compound; symmetry; case; experimental value; method; remark; result
Sc₃AsTe₃; #214; (411) surface; -; r2SCAN+rVV10; -; surface formation energy 0.76 J m⁻²
Cd₂Ge₂As₃P; #5; (201̄) surface; -; r2SCAN+rVV10; -; surface formation energy 0.82 J m⁻²
LaAuGe; #186; -; -; r2SCAN; -; "shear modulus G 43 GPa; E-modulus 110 GPa"
In₂GeSe₄; #12; -; -; r2SCANh; -; magnetic moment 0.00 μB per atom
Fe5Ni7; P4/mmm; (113) surface; -; r2SCAN; on (113), next to Fe and Ni; E_ads(dissociated H₂S, adjacent fragments, r2SCAN) -2.21 eV
zirconium diphosphide; #62; -; volume 16.69 Å³/atom (diffraction); r2SCAN+rVV10; -; V/N 16.7 Å^3/atom
CNSOF₅; #62; -; -; r2SCAN+rVV10; -; bulk modulus K 12 GPa
AgMgGaTe3; I-42d; -; -; r2SCAN+rVV10; -; "shear modulus G 15 GPa; E-modulus 41 GPa"